Pd₂Te₂SeS (P3m1, trigonal) by r²SCAN+rVV10 (remark: doubtful: it includes the strain energy of another functional's geometry) → ΔH_f -0.33 eV atom⁻¹
ZnCuSSe (P3m1, trigonal), -1% (101̄0) biaxial strain by DFT-PBEsol → electronic density of states near the Fermi level (within about 0.2 eV) 0.474 states/eV per atom, avg. Fermi velocity v_F 3.965 10⁵ m/s
Ti₂PbSrO₆ (Pmm2, orthorhombic) by HSEsol → computed minimum direct energy gap 3.493 eV
ScLiAs₂O₇ (C2, monoclinic), -1.2% axial strain in the [100] direction by PET-OMAD-S (machine-learned potential) → energy difference ΔE with respect to the unstrained lattice 0.538 meV atom⁻¹, stress along the uniaxial loading direction (positive for tension) -1.118 GPa
SnO, sheet, +0.5% biaxial strain in its plane by DFT (LDA) → average distance from each atom to its closest neighbor 2.117 angstrom, vertical height h between the lowest and highest atoms 2.682 angstrom, shortest O–neighbor distance in the first coordination shell 2.117 angstrom, distance from oxygen to the furthest atom in its first coordination sphere 2.159 angstrom
Be₃BaO₄ (P6̄2c, hexagonal) by revPBE (remark: doubtful) → m_h* (harmonic average over directions) 1.799 mₑ
GeSiO4 (P-421m), +2% biaxial strain in the (001) plane by DFT-PBEsol → strain perpendicular to the (001) plane -1.054 %
ZnNi₄Zr (F4̄3m, cubic), -1.6% axial strain in the [001] direction by DFT (LDA) → electronic density of states near the Fermi level (within about 0.2 eV) 0.576 states/eV per atom, energy difference ΔE with respect to the unstrained lattice 1.887 meV atom⁻¹, stress along the uniaxial loading direction (positive for tension) -3.179 GPa
Sn₂SSe (Fd3̄m, cubic) by DFT-HSE06 (remark: doubtful: the step to a band edge, which was taken from another method's bands, may not hold here) → computed band gap 0.00 eV
HgZnPbTe₃ (Imm2, orthorhombic) by DFT-PBEsol → ΔH_f -0.17 eV atom⁻¹
HfVTi2O8 (Pmm2) by DFT-r2SCAN (remark: doubtful) → lattice constant c 10.38 angstrom
cubic strontium disilicide by DFT-PBEsol → ΔH_f -0.41 eV atom⁻¹; vs experiment: SrSi2 (I41/amd): formation enthalpy = -120.9 kJ/mol (298 K, Knudsen effusion mass spectrometry and weight loss)
VCaAsBr (Pmm2, orthorhombic) by PET-OMat-S (machine-learned potential) → lowest zone-centre optic mode frequency (negative when imaginary) 64.52 cm-1
Li3Bi (P63/mmc) by HSE06@PBE → computed minimum direct energy gap 1.420 eV
CoPd3Ge2Si2 (Pm), at 9 GPa by DFT-r2SCAN → a-axis length 5.547 angstrom, lattice constant b 3.311 angstrom, lattice constant c 6.042 angstrom, crystallographic density D_x 8.673 g/cm^3, average distance from each atom to its closest neighbor 2.367 angstrom, shortest Si–neighbor distance in the first coordination shell 2.286 angstrom
Al₂InP₂As (Imm2, orthorhombic) by GW (G0W0@PBEsol) → computed minimum direct energy gap 1.803 eV